Benchmark for LaGe (Cmcm)

Volume
- calculated, PBEsol: 25.77 Å³/atom
- calculated, PET-MAD-S 1.6 (machine-learned potential): 26.71 Å³/atom
- calculated, r²SCAN: 26.94 Å³/atom
- calculated, r2SCAN+rVV10: 26.57 Å³/atom
- calculated, PET-OMat-S (machine-learned potential): 27.08 Å³/atom
- expt.: 26.46 Å³/atom (diffraction)